Computed values

Calculations on monoclinic scandium tungsten nitride Sc<sub>2</sub>WN<sub>4</sub> [P2<sub>1</sub>/m] with r2SCAN meta-GGA yield a cell volume per atom of 14 A^3/atom.
Calculations on orthorhombic barium silver zinc oxide BaAgZnO<sub>3</sub> [Cmcm] with r2SCAN meta-GGA yield a cell volume per atom of 15 A^3/atom.
Calculations on triclinic copper niobium oxide Cu<sub>3</sub>NbO<sub>4</sub> [P-1] with r2SCAN meta-GGA yield a cell volume per atom of 13 A^3/atom.
With r2SCAN+rVV10, we obtain for MnP-type tungsten phosphide [Pnma] a cell volume per atom of 14 A^3/atom. As measured, it has a volume of 14.39 Å³/atom (diffraction).
With r2SCAN+rVV10, we obtain for IrSF [Pmmn] a cell volume per atom of 15 A^3/atom.
Calculations on orthorhombic Co<sub>2</sub>Sr<sub>3</sub>O<sub>5</sub>Br<sub>2</sub> [Cmce] with r2SCAN+U+rVV10 yield a cell volume per atom of 16 A^3/atom.
With r2SCAN+rVV10, we obtain for triclinic ScAs<sub>3</sub>S<sub>6</sub> [P1] a cell volume per atom of 25 A^3/atom.
With HSE06 hybrid DFT, we obtain for monoclinic Cr<sub>4</sub>SeS<sub>5</sub> [C2] a cell volume per atom of 18 A^3/atom.
Calculations on orthorhombic bismuth iron oxide Bi<sub>2</sub>Fe<sub>2</sub>O<sub>5</sub> [Pnma] with r2SCAN+U+rVV10 yield a cell volume per atom of 14 A^3/atom.
With r2SCAN meta-GGA, we obtain for rhombohedral Li-Mn-Al compound Li<sub>2</sub>Mn<sub>5</sub>Al<sub>3</sub> [R-3m] a cell volume per atom of 14 A^3/atom.
With r2SCAN meta-GGA, we obtain for tetragonal niobium cobalt carbide NbCoC [P4/nmm] a cell volume per atom of 12 A^3/atom.
Calculations on monoclinic palladium telluride Pd<sub>5</sub>Te<sub>3</sub> [P2<sub>1</sub>] with r2SCAN+rVV10 yield a cell volume per atom of 20 A^3/atom.
Calculations on tetragonal tetrapalladium sulfide (Pd<sub>4</sub>S) [P-42<sub>1</sub>c] with r2SCAN meta-GGA yield a cell volume per atom of 15 A^3/atom.
Calculations on rhombohedral TaSb<sub>7</sub>Se<sub>13</sub> [R3m] (no spin) with r2SCAN+rVV10 yield a cell volume per atom of 32 A^3/atom.
With r2SCAN+U, we obtain for monoclinic VFeSiO<sub>5</sub> [C2/c] a cell volume per atom of 11 A^3/atom.
With r2SCAN meta-GGA, we obtain for hexagonal molybdenum rhenium carbide MoRe<sub>3</sub>C<sub>2</sub> [P-6m2] a cell volume per atom of 12 A^3/atom.